{"compound": "A-type scandium oxide", "system": "+1.2% uniaxial strain parallel to [11-20]", "method": "PET-MAD-S 1.6 (machine-learned potential)", "energy relative to the unstrained cell [meV/atom]": 0.108, "uniaxial stress, positive in tension [GPa]": 0.323}
{"compound": "CoNi2Cu2", "space_group": "R3m", "method": "MACE-MPA-0 (machine-learned potential)", "bulk modulus [GPa]": 169}
{"compound": "Pr3CoNi", "space_group": "Pnnm", "method": "GGA-PBE", "formation energy [eV per atom]": -0.1}
{"compound": "ReSSe", "space_group": "R3m", "method": "r2SCAN+rVV10", "remark": "doubtful: it relaxed to a cell whose proportions differ from the given one's by over 8%", "theoretical band gap [eV]": 0.0, "measured": "ReSSe (alloy, P-1): optical gap 1.39 eV (exciton peak in optical absorption)"}
{"compound": "sodium chromite", "space_group": "C2/m", "system": "(001) biaxial strain, ε = -1.5%", "method": "PBE+U", "largest spin moment on one atom [μB]": 2.772}
{"compound": "TaWMoN3", "space_group": "P3m1", "system": "(0001) biaxial strain, ε = +2%", "method": "GGA-PBE", "lattice constant a [Å]": 2.965, "lattice constant c [Å]": 8.526, "density [g/cm³]": 12.86, "mean distance to the nearest neighbour [Å]": 2.209, "shortest distance from Mo to its first shell of neighbours [Å]": 2.233, "longest distance from Mo to its first shell of neighbours [Å]": 2.245}
{"compound": "AlVAs2I2", "space_group": "Amm2", "system": "+1.5% uniaxial strain parallel to [100]", "method": "PBE+D3(BJ)", "volume [Å³ per atom]": 25}
{"compound": "In4Ga2Se5S", "system": "sheet, under an in-plane biaxial strain of +1.5%", "method": "GGA-PBEsol", "remark": "doubtful", "electron affinity [eV]": 4.5}
{"compound": "Pb2TiHfO6", "space_group": "P4/mmm", "method": "r²SCAN", "theoretical band gap [eV]": 2.0}
{"compound": "SnSi5Ge6", "space_group": "P3m1", "method": "GFN1-xTB (tight binding)", "elastic constant C44 [GPa]": 29.53}
{"compound": "ordered In0.5Ga0.5Te", "system": "sheet", "method": "GGA-PBEsol", "remark": "doubtful", "electron affinity [eV]": 4.0}
{"compound": "zinc blende gallium nitride", "method": "PBE0", "theoretical smallest direct gap [eV]": 3.577, "measured": "band gap 3.3 eV (zincblende, 0 K)"}
{"compound": "ordered Hf0.5Ti0.5N", "space_group": "P4/mmm", "method": "r²SCAN", "formation energy [eV per atom]": -2.0}
{"compound": "YFe2", "space_group": "P63/mmc", "system": "spin-polarized, FM", "method": "GGA-PBEsol", "net magnetic moment [μB per atom]": 0.9, "measured": "YFe2 (Fd-3m): saturation moment per atom 0.9333 μB"}
{"compound": "wurtzite GaP", "space_group": "P63mc", "method": "GW (G₀W₀@PBE)", "theoretical smallest direct gap [eV]": 2.154, "measured": "GaP (P63mc): band gap 2.19 eV (nanostructure, film, 10 K, photoluminescence excitation)"}
{"compound": "Cd2AsCl", "space_group": "R-3m", "method": "PW91", "theoretical band gap [eV]": 0.0}